First-principles data

## InSbSn [P3m1]
GGA-PBEsol results
V/N: 28.4 A^3/atom

## Cs2IN3 [P4/mbm]
TPSSh results
theoretical electronic band gap: 5.11 eV

## Mo2Si3C5 [R3m], +1% biaxial strain in the (0001) plane
PET-OMat-S (machine-learned potential) results
min. optical phonon freq. at Γ (imag. as negative): 49.81 1/cm

## CdSSeZn [P-4m2]
HSE results
theoretical electronic band gap: 2.06 eV
expt.: Cd0.5Zn0.5S0.5Se0.5 (wurtzite, P63mc): band gap 2.43 eV (film, 300 K, optical transmission)

## AlCsS2 [C2/c]
rSCAN results
theoretical electronic band gap: 4.03 eV

## Sc3TaO7 [C2221]
r²SCAN results
V/N: 11.6 A^3/atom

## Mn4NbPb [F-43m]
MS-B86bl results
remark: doubtful
V/N: 14.0 A^3/atom

## Pb2SeS [P4/mmm]
r²SCAN+SOC results
remark: doubtful: it includes the strain energy of another functional's geometry
formation energy referenced to the Fm-3m phases of PbSe and PbS: 12.90 meV per atom